Calculated properties

With r²SCAN, we obtain for ZrMnSrN3 (space group P21/m) a volume of 15 Å³/atom.
With r²SCAN+rVV10, we obtain for Re2K3NCl10 (space group I4/mmm) a volume of 26 Å³/atom.
Calculations on Cu2Mn2Sr3Sb4 (space group P-3m1) with r²SCAN+rVV10 yield a volume of 27 Å³/atom.
Calculations on Mg3YLa12 (space group P4/mmm) with r²SCAN yield a volume of 35 Å³/atom.
With r²SCAN+rVV10, we obtain for AgK3Se2 (space group R-3c) a volume of 34 Å³/atom.
With r²SCAN+U, we obtain for Ni2PdF6 (space group P42/mnm) a volume of 12 Å³/atom.
Calculations on Ca3Ge2N2 (space group P21/m) with r²SCAN yield a volume of 19 Å³/atom.
Calculations on Ir2Ni5V2 (space group P-1) with r²SCAN yield a volume of 12 Å³/atom.
With r²SCAN+U, we obtain for OsMn2TlO8 (space group Cmmm) a volume of 11 Å³/atom.
Measurements on Rb2CuCr4O14·2H2O (P-1) find a volume of 14.11 Å³/atom (diffraction). With r²SCAN, we obtain for Rb2CuCr4O14·2H2O (space group P-1) a volume of 14 Å³/atom.
Calculations on Zr2Pd9Ag (space group P4/mmm) with r²SCAN yield a volume of 16 Å³/atom.
Calculations on Mn2Al9 (space group P21/c) with r²SCAN yield a volume of 15 Å³/atom.
In experiments on C6H11N3O6 (P-1), the volume is 9.32 Å³/atom (173 K, diffraction). With r²SCAN+rVV10, we obtain for C6H11N3O6 (space group P-1) a volume of 9 Å³/atom.
With r²SCAN, we obtain for AlGa5 (space group I4/mcm) a volume of 18 Å³/atom.
With r²SCAN+rVV10, we obtain for C15H7NO3 (space group P21) a volume of 10 Å³/atom.
Calculations on TiAtCl2 (space group Amm2) with r²SCAN+U+rVV10 yield a volume of 32 Å³/atom.
With r²SCAN, we obtain for CsF5 (space group P63/mmc) a volume of 20 Å³/atom.
With r²SCAN, we obtain for Bi2Pd8As (space group C2/m) a volume of 17 Å³/atom.
With r²SCAN+rVV10, we obtain for PtCa3Sb2 (space group Pnma) a volume of 27 Å³/atom.
With r²SCAN+rVV10, we obtain for Np3LiCs2S8 (space group P1) a volume of 32 Å³/atom.
With r²SCAN, we obtain for La2CoSi3 (space group Fmmm) a volume of 21 Å³/atom.
With r²SCAN+rVV10, we obtain for V3Te4Se2 (space group P3m1) a volume of 25 Å³/atom.
Calculations on PbRa4O5 (space group I4) with r²SCAN yield a volume of 22 Å³/atom.
Calculations on Pb2GdTaO6 (space group C2/m) with r²SCAN yield a volume of 15 Å³/atom.
With r²SCAN, we obtain for Ir6TaMg5 (space group Immm) a volume of 15 Å³/atom.
With r²SCAN, we obtain for TaV3Ga2 (space group C2/m) a volume of 15 Å³/atom.
With r²SCAN+U+rVV10, we obtain for CsCoRuCl6 (space group C2) a volume of 29 Å³/atom.
Calculations on Al3Au2NiZr2Sc (space group Amm2) with r²SCAN yield a volume of 18 Å³/atom.
Calculations on LaAg3Ga2 (space group Cmmm) with r²SCAN yield a volume of 20 Å³/atom.
With r²SCAN, we obtain for Sr2Cu3AuGe4 (space group P-4m2) a volume of 19 Å³/atom.
Calculations on WV2 (space group P-3m1) with r²SCAN yield a volume of 14 Å³/atom.
With r²SCAN+rVV10, we obtain for NH4NiWSe4 (space group P1) a volume of 17 Å³/atom.